AuPb2Sn2 in Aea2 was studied in PBEsol, where its formation energy per atom equals -0.1 eV/atom.
In2Ga2AlP4As in Cm was studied in PET-OMat-S+D3(BJ) (machine-learned potential), where its formation energy per atom equals -0.3 eV/atom.
WNbTaHf₂C₅ in #8 was studied in r²SCAN+rVV10 (remark: doubtful: it includes the strain energy of another functional's geometry), where its formation energy per atom equals -0.7 eV/atom.
Within SevenNet-l3i5 (machine-learned potential), ordered W₀.₁₂₅Mo₀.₈₇₅N in #187 is found to have a formation energy per atom of -0.4 eV/atom.
Within LDA, AlIn₄P₃As₂ in #160 is found to have a formation energy per atom of -0.3 eV/atom.
Within PBE+D3, AgCuI2 in P21/m (remark: doubtful: it includes the strain energy of another functional's geometry) is found to have a formation energy per atom of -0.3 eV/atom.
Within PET-OMat-S (machine-learned potential), Sn₂Pb₂Ga in #13 is found to have a formation energy per atom of 0.0 eV/atom.
PbSnAl₂Y₄Si₄ in #2 was studied in AM05, where its formation energy per atom equals -0.6 eV/atom.
AlIn₂ScN₄ in #65 was studied in PBE (remark: doubtful: the cell's symmetry or starting geometry may have kept it from a lower structure), where its formation energy per atom equals -0.5 eV/atom.
Within PBEsol, MnP-type platinum monogermanide in #62 (remark: doubtful: it includes the strain energy of another functional's geometry) is found to have a formation energy per atom of -0.5 eV/atom. In experiments on it, the formation enthalpy is -91 kJ/mol (by direct synthesis calorimetry).
Within LDA, Ni₂Co₃La in #65 (remark: doubtful: it includes the strain energy of another functional's geometry) is found to have a formation energy per atom of -0.1 eV/atom.
A nanosheet of GeBiSbTe₄ in #160 (1-layer) was studied in rev-vdW-DF2, where its formation energy per atom equals -0.1 eV/atom.
Within LDA, a sheet of Re3Se4Cl in P-1 (1 layer) (remark: doubtful: it includes the strain energy of another functional's geometry) is found to have a formation energy per atom of -0.4 eV/atom.
Bi₂SnS₃ in #71 was studied in PBE, where its formation energy per atom equals -0.2 eV/atom.
Co3Cu2AgSn2 in Pmm2 was studied in PET-OMat-S (machine-learned potential), where its formation energy per atom equals 0.1 eV/atom.
Li2GeS3 in Cc was studied in r2SCAN (remark: doubtful: it includes the strain energy of another functional's geometry), where its formation energy per atom equals -1.0 eV/atom.
Zn₆CdMgO₈ in #8 was studied in PBEsol, where its formation energy per atom equals -1.5 eV/atom.
Within r²SCAN+D3(BJ), a nanosheet of BiSbSeTe₂ in #160 (1-layer) (remark: doubtful: it includes the strain energy of another functional's geometry) is found to have a formation energy per atom of -0.2 eV/atom.
Within PBEsol, Ag₃Ca₃P₂As in #189 is found to have a formation energy per atom of -0.8 eV/atom.
ordered AlP₀.₄As₀.₆ in #44 was studied in PET-OMat-S (machine-learned potential), where its formation energy per atom equals -0.5 eV/atom.
Hf₄Sr₂PbBaO₁₂ in #139 was studied in r2SCAN (remark: doubtful: it includes the strain energy of another functional's geometry), where its formation energy per atom equals -3.5 eV/atom.
ordered Sc₀.₈In₀.₂N in #12 was studied in PET-MAD-S 1.6 (machine-learned potential), where its formation energy per atom equals -1.8 eV/atom.
Ga3Te2Se in Cm was studied in PBE+D3(BJ), where its formation energy per atom equals -0.4 eV/atom.
AuLiI₄ in #14 was studied in PBE+D3(BJ), where its formation energy per atom equals -0.7 eV/atom.